Computed values

C4 Si2 Ti1 W1 in P3m1
functional: RPA@r2SCAN
formation energy: 0.05 eV/atom

ordered TaW0.5Mo0.5 in P4/mmm
functional: r2SCAN+SOC
density of states within about 0.4 eV of the Fermi level: 0.756 states/eV per atom

Cd1 Li1 Na1 O2 in P3m1
functional: RPA@r2SCAN
formation energy: -1.55 eV/atom

10H-ZnS, (11-20) biaxial strain, ε = -1.5%
functional: Stillinger-Weber (force field)
energy relative to the unstrained cell: 2.922 meV/atom
mean in-plane stress, positive in tension: -1.698 GPa

Ge2 Si3 Sn1 in I-4m2, uniaxially strained by -3.6% along [001]
functional: PET-MAD-S 1.6 (machine-learned potential)
energy relative to the unstrained cell: 7.388 meV/atom
uniaxial stress, positive in tension: -2.770 GPa

alpha-Sn, uniaxially strained by +1.6% along [001]
functional: HSE03
theoretical band gap: 0.00 eV
experimental value: unstrained Sn (Fd-3m): band gap 0 eV (at an unstated temperature)

AlB2-type ScB2
functional: DFT-LDA
volume: 9.6 Å³/atom
experimental value: volume 10.08 Å³/atom (diffraction)

Co2FeAl in Fm-3m, -3.6% uniaxial strain along [001], other dimensions held
functional: DFT (PBEsol)
lowest optical phonon at the zone centre (negative if imaginary): 265.1 cm⁻¹